Calculated properties

B2 nickel monoaluminide (Pm-3m), +1% [111] uniaxial strain; PET-OMAD-S (machine-learned potential); strain energy per atom: 0.948 meV per atom; applied uniaxial stress (σ > 0 for tension): 2.571 GPa
LaBiAl2O6 (Imm2); MACE-MPA-0 (machine-learned potential); lowest ω_opt(Γ) (< 0 if imaginary): -55.12 1/cm
HfO8PbSi2 (I-4m2); MACE-MPA-0 (machine-learned potential); lowest ω_opt(Γ) (< 0 if imaginary): 117.6 1/cm
NbO6Pb2Sn (P4mm); RPBE; density of electronic states g(E) within roughly 0.2 eV on either side of the Fermi level: 0.155 states/eV per atom
AgCoCu3 (I4mm), -0.8% biaxial strain parallel to (001); PET-OMat-S (machine-learned potential); atomic volume: 12.8 Å^3/atom
TaMoSeTe3, sheet; DFT (PBE); density of electronic states g(E) within roughly 0.2 eV on either side of the Fermi level: 0.633 states/eV per atom
indium(I) iodide, 2D form, -0.5% in-plane uniaxial strain perpendicular to the shortest lattice vector; PET-OMAD-S (machine-learned potential) (remark: without LO-TO splitting); highest optical phonon frequency at Γ: 101 1/cm
Rh2Sb (Fm-3m); LDA (VWN); density of electronic states g(E) within roughly 0.2 eV on either side of the Fermi level: 0.423 states/eV per atom; ⟨v_F⟩: 6.956 10⁵ m/s
HfN3Zr2 (P-3m1), +1% strain along the [11-20] axis, no transverse cell relaxation; r2SCAN meta-GGA; computed energy gap: 0.00 eV
Nb2O5 (I4/mmm); DFT (PBEsol); computed lowest direct bandgap: 0.964 eV; vs expt.: Nb2O5 (orthorhombic T-phase, Pbam): band gap = 3.42 eV (powder, UV-vis spectroscopy)
strontia (P63/mmc), P63/mmc starting geometry; GW (G₀W₀@PBE); computed lowest direct bandgap: 4.583 eV; vs expt.: SrO (NaCl type, Fm-3m): smallest direct gap = 5.79 eV (single crystal, 2 K, direct gap at X point)
Li2MgPb (P63/mmc); WC; lowest ω_opt(Γ) (< 0 if imaginary): 26.65 1/cm
CMn4NSn2 (P-3m1); DFT (PBEsol); density: 8.258 g/cc; mean nearest-neighbour distance: 2.172 angstrom; a: 3.027 angstrom; c lattice constant: 12.25 angstrom; mean Mn-site bond distance (CN = 3): 1.977 angstrom
gray tin (tin); MACE-MPA-0 (machine-learned potential); atomic volume: 35.8 Å^3/atom; vs expt.: volume = 34.19 Å³/atom (diffraction)
scandium tantalate (P-4m2), cell parameters taken from YTaO4; r2SCAN meta-GGA (remark: doubtful); CBM effective mass: 0.73 m0
L12 Fe3Pt (Pm-3m), -2% [001] uniaxial strain; DFT (PBE); magnetization M: 2.01 μB per atom; vs expt.: unstrained Fe0.75Pt0.25 (alloy, Fm-3m): saturation moment per atom = 2.27 μB (experiment)
MoS2Se2W (P-6m2); DFT-LDA (remark: doubtful); mean high-frequency relative permittivity: 13.23; n_∞ (orientational average): 3.637
strontium manganite (Pm-3m), at a pressure of 4.5 GPa; DFT (PBEsol); magnetization M: 0.60 μB per atom
Mo3Ru3Co (R3m), +3% biaxial strain in the (0001) plane; DFT (PBEsol); (0001) out-of-plane strain: -1.960 %
ordered In0.5Al0.5N (P3m1), at a pressure of 4.5 GPa; PET-OMat-S (machine-learned potential); lowest ω_opt(Γ) (< 0 if imaginary): 144.9 1/cm
VS2, sheet, on the lattice of TaS2; DFT (PBE); mean nearest-neighbour distance: 2.419 angstrom; thickness d from the bottommost to the topmost atom: 2.917 angstrom; mean V-site bond distance (CN = 6): 2.419 angstrom
CrNbN2 (P4/mmm); MACE-MPA-0 (machine-learned potential) (remark: without LO-TO splitting); highest optical phonon frequency at Γ: 445 1/cm
ordered In0.5Ga0.5N (P3m1); HSE06@PBE; computed energy gap: 1.09 eV; vs expt.: In0.5Ga0.5N (alloy, wurtzite, P63mc): band gap = 1.75 eV (film, 295 K, optical absorption)
ZnS (P3m1), -1.2% uniaxial strain along [0001]; SevenNet-0 (machine-learned potential); strain energy per atom: 0.952 meV per atom; applied uniaxial stress (σ > 0 for tension): -1.243 GPa
Ge2Sc2Te5 (P-3m1), -1.2% [11-20] uniaxial strain; rev-vdW-DF2; computed energy gap: 0.58 eV
hexagonal diamond (carbon); MACE-MPA-0 (machine-learned potential); atomic volume: 5.8 Å^3/atom; vs expt.: volume = 5.66 Å³/atom (diffraction)
HfO6Zr2 (I4/mmm), at a pressure of 6 GPa; DFT (PBE); volume change: -2.348 %
CsI6RbSn (F-43m); DFT (PBEsol); formation energy per atom: -1.10 eV/atom
MoS6Se2W3 (Cm); rev-vdW-DF2; hole effective mass m_h* harmonically averaged over directions: 0.696 m0
S4SeTeZn6 (R3); Stillinger-Weber (force field); atomic volume: 21.9 Å^3/atom
La2Ag4InGa (R-3m); r2SCAN+D3(BJ) (remark: doubtful: it includes the strain energy of another functional's geometry); formation energy per atom: -0.33 eV/atom
CGe3Sn4 (Amm2); DFT (PBEsol); atomic volume: 25.0 Å^3/atom